Simulation summary

formula & symmetry & system & functional & bulk modulus [GPa] & measured \\
\hline
Mg2 Sn1 Te3 & P-3m1 & - & r2SCAN & 48 & - \\
P1 Sb2 Sc4 Se1 & P4/mmm & - & PET-OMat-S (machine-learned potential) & 75 & - \\
S6 Y5 & C2/m & - & PET-OMat-S (machine-learned potential) & 70 & - \\
ordered Cd$_{0.25}$Zn$_{0.75}$Te & P-4m2 & - & PBEsol & 48 & - \\
Ru3 Ta1 & Pm-3m & using the VRu$_{3}$ cell parameters & PET-OMat-S (machine-learned potential) & 370 & - \\
Bi1 Sb1 Sc2 Ti2 & I4mm & - & HSE06 & 93 & - \\
zinc blende CdO & - & - & SevenNet-l3i5 (machine-learned potential) & 100 & CdO (Fm-3m): bulk modulus = 150 GPa (powder, high-pressure X-ray diffraction) \\
Y2CoPt & P4/mmm & on the lattice of Y2CoNi & SevenNet-l3i5 (machine-learned potential) & 115 & - \\
Hf5Fe & C2/m & - & SevenNet-l3i5 (machine-learned potential) & 111 & - \\
Cs1 O1 S2 V2 & P4/mmm & - & r2SCAN & 60 & - \\
As2 Cd1 K2 Zn1 & P-4m2 & - & PET-OMat-S (machine-learned potential) & 24 & - \\
perovskite-type LaRh$_{3}$B & - & - & PBEsol & 186 & - \\